Computed values

r2SCAN+rVV10 gives a rhombohedral MgLu2TiO6(11-20) slab in R-3, rhombohedral (film thickness 10.9 Å) an E_surf of 1.4 J m⁻².
Experiment gives UNI (P4/nmm) a volume of 24.43 Å³/atom (diffraction). DFT-PBEsol gives tetragonal UNI in P4/nmm, tetragonal an atomic volume of 23 Å³/atom.
DFT-HSE06 gives Cd substituting for Cu in tetragonal Ag2CuTaTe4 in P-42m, tetragonal (sublattice concentration 1/4) (remark: doubtful: it includes the strain energy of another functional's geometry) a ΔE_sub of 1.4 eV.
r2SCAN+D3(BJ) predicts that neutral S on the Mo site in hexagonal NbMoS2Se2 in P-6m2, hexagonal (periodic cell with 24 atoms) has a mean radial displacement of the defect's first coordination shell (positive outward) of 0.063 Å.
SevenNet-l3i5 (machine-learned potential) gives orthorhombic RuCo2Cu2Al5 in Amm2, orthorhombic an arithmetic mean of the Voigt and Reuss shear moduli of 47.42 GPa, a polycrystalline Young's modulus (Hill) of 129.8 GPa, a max. Γ phonon freq. (computed cell) of 354.4 cm-1, a Poisson's ratio from the Hill-averaged bulk and shear moduli of 0.369, a polycrystalline longitudinal elastic wave velocity vl of 6.025 km/s and a polycrystalline shear wave velocity of 2.744 km/s.
DFT (LDA) gives a tetragonal InBN2(110) slab in I-42d, tetragonal (film thickness 9.5 Å) an E_vac − E_CBM of 4.4 eV.
TM gives neutral Rh on the Mg site (13-fold site) in tetragonal Mg6RhAg in I4/mmm, tetragonal (periodic cell with 72 atoms) a density of states N(E) averaged over approximately EF ± 0.4 eV of 0.380 states/eV per atom.
DFT (LDA) predicts that Mg substituting for W in 2H-WS2 in P63/mmc, hexagonal (sublattice concentration 1/8) (remark: doubtful: it includes the strain energy of another functional's geometry) has a ΔE_sub of 3.7 eV.
vdW-DF-cx gives Cu substituting for Sn (site 2 of 2) in trigonal Sn3Sb2Se6 in P-31m, trigonal (sublattice concentration 1/9) (remark: doubtful) a density of states N(E) averaged over approximately EF ± 0.4 eV of 0.215 states/eV per atom.
PBEsol+D3 predicts that a (110) film of In2PSb (about 9 Å thick) has an E_vac − E_CBM of 3.8 eV.
DD-r2SCANH predicts that Cl substituting for I in trigonal ThPbI6 in P-31c, trigonal (sublattice concentration 1/24) has a computed width of the largest electronic gap close to EF of 3.730 eV and a computed E_LUMO − E_HOMO of 3.730 eV.
DFT-HSE06 gives rhombohedral KNaSn2Cl6 in R3, rhombohedral a computed width of the largest electronic gap close to EF of 3.380 eV and a computed E_LUMO − E_HOMO of 3.380 eV.